{"formula": "LaGa2", "sg": "Imma", "xc": "PBEsol", "V/N [A^3/atom]": 22.2, "experiment": "LaGa2 (P6/mmm): volume = 23.71 Å³/atom (diffraction)"}
{"formula": "Hf₂ZrCN₂", "sg": "P-3m1", "case": "(10-10) facet, 5.6 Å film", "xc": "PBE", "near-Fermi-level density of states (DOS, window half-width ≈ 0.2 eV) [states/eV per atom]": 0.500}
{"formula": "Y₂Zr₂O₇ pyrochlore", "case": "neutral V_Y, 44-atom cell, from the pure elements", "xc": "r2SCAN+D3(BJ)-ATM", "remark": "doubtful: it includes the strain energy of another functional's geometry", "energy of formation [eV]": 15.38}
{"formula": "Ti₅Al₂C₃ MAX phase", "case": "neutral Oᵢ, 40-atom cell", "xc": "PBE", "near-Fermi-level density of states (DOS, window half-width ≈ 0.4 eV) [states/eV per atom]": 0.328}